First-principles data

Cu in Fm-3m by PBE+D3 → average volume per atom 11.3 Å³/atom [expt.: volume 11.50 Å³/atom (diffraction)]
rock-salt ScN in Fm-3m, (001) surface, 6.7 Å film by DFT (PBE) (remark: doubtful: it includes the strain energy of another functional's geometry) → surface energy 1.23 J/m^2
Pt in Fm-3m, (111) surface, 16.0 Å film by MEAM (force field) → surface energy 1.71 J/m^2 [expt.: Pt (Fm-3m): mean surface energy 2.28 J/m² (polycrystal)]
tin iridium oxide SnIrO4 in I41md, Sn_Ir^0 center, 24-atom supercell, elemental reference states by MACE-MPA-0 (machine-learned potential) → defect formation energy -2.68 eV